CoPd in #51, biaxially strained by -1.5% in the (001) plane / MS2 / net magnetic moment μ 1.14 μB/atom; vs expt.: unstrained CoPd (Fm-3m): saturation moment per atom = 1.16 μB (extrapolated to 0 K and infinite field, magnetic induction)
CaSnTeO6 in P312, +2% uniaxial strain along [1-100] / SG4 / directionally averaged hole effective mass (harmonic mean) 3.518 m0 / strain energy E_s 2.695 meV/atom / uniaxial stress (tension positive) 3.338 GPa
K3BiAs6Se12 in #147 / DFT (r2SCAN) / formation energy -0.51 eV atom⁻¹
RuPd3Ir2Si3 in #38 / DFT (r2SCAN) / a-axis lattice constant 3.722 Å / b-axis lattice constant 10.94 Å / lattice parameter c 6.225 Å / crystal density 11.65 g/cc / average nearest-neighbour interatomic distance 2.406 Å
Ni4Cu5 in #139 / mTASK / density of states N(E) averaged over approximately E_F ± 0.2 eV 0.707 states/eV per atom / spin polarisation of the electronic states near the Fermi level -63.16 % / maximum atom-resolved spin moment 0.660 μ_B
Mg3Pb4S3Se4 in #160, strained +1.12% in shear between [11-20] and [0001] / DFT (r2SCAN) / average nearest-neighbour interatomic distance 2.832 Å / min. S–1NN distance 2.665 Å / longest S bond length in the first coordination shell 3.027 Å
Ni3Rh5 in P4/mmm / DFT (LDA) (remark: doubtful: it includes the strain energy of another functional's geometry) / formation energy 0.06 eV atom⁻¹
orthorhombic germanium selenide / PBEsol0 / calculated lowest direct band-gap energy E_dir 2.069 eV; vs expt.: smallest direct gap = 1.21 eV (orthorhombic layered, 300 K, photoreflectance)
Ti5VAlC3 in #160, under uniaxial strain of +1% in the [0001] direction / BEEF-vdW / density of states N(E) averaged over approximately E_F ± 0.2 eV 0.607 states/eV per atom / spin polarisation of the electronic states near the Fermi level 15.19 % / maximum atom-resolved spin moment 0.395 μ_B
SrPdSb3 in #107 / DFT (r2SCAN) / formation energy -0.55 eV atom⁻¹
pentaborane in #107 / DFT (LDA) / electron effective mass m* 1.05 m0
LiZrIrSn in #216 / PET-OMAD-S (machine-learned potential) / cell volume per atom 16.6 Å³/atom
15R-SiC in R3m, +1.6% uniaxial strain along [1-100] / mBJ / calculated energy band gap 2.79 eV; vs expt.: unstrained SiC (15R, R3m): band gap = 3.0 eV (indirect)
Cu3Ag3In2 in R-3m, +3% biaxial strain in the (10-10) plane / DFT (PBEsol) (remark: doubtful: the k-mesh, or the interpolation on it, may be too coarse) / density of states N(E) averaged over approximately E_F ± 0.2 eV 0.286 states/eV per atom
PbGe2Si3N8 in #6 / SCAN (remark: doubtful) / directionally averaged hole effective mass (harmonic mean) 1.911 m0
PbMnWO6 in #149, parallel spin alignment / DFT (r2SCAN) / maximum atom-resolved spin moment 2.818 μ_B
Hg3Zn3S2Se4 in P3m1 / DFT (PBEsol) / lowest ω_opt(Γ) (< 0 if imaginary) 16.67 1/cm
NdSBr in #129 / revM06 (remark: doubtful) / calculated energy band gap 3.00 eV
Ta5Ru in Cmmm / SCAN+rVV10 / density of states N(E) averaged over approximately E_F ± 0.2 eV 0.775 states/eV per atom
LaBiAl2O6 in #164 / DFT (r2SCAN) / crystal density 6.274 g/cc / average nearest-neighbour interatomic distance 1.961 Å / a-axis lattice constant 3.620 Å / lattice parameter c 11.61 Å / average of the 6 shortest interatomic distances from the Bi site 2.368 Å
HfWO5 in #6, +2% (001) biaxial strain, out-of-plane dimension fixed / DFT (r2SCAN) / directionally averaged hole effective mass (harmonic mean) 2.506 m0 / strain energy E_s 13.32 meV/atom / half-trace of the in-plane stress tensor (compression negative) 8.364 GPa
vanadium monoboride in #141, 10 GPa / CHGNet 0.3.0 (machine-learned potential) / cell volume per atom 8.8 Å³/atom; vs expt.: VB (Cmcm) at ambient pressure: volume = 9.16 Å³/atom (295 K, diffraction)
LaNiO3 in #127 / r²SCAN+rVV10 / net magnetic moment μ 0.20 μB/atom
CS14 in #166, 1 GPa / rev-vdW-DF2 / electron effective mass m* 0.49 m0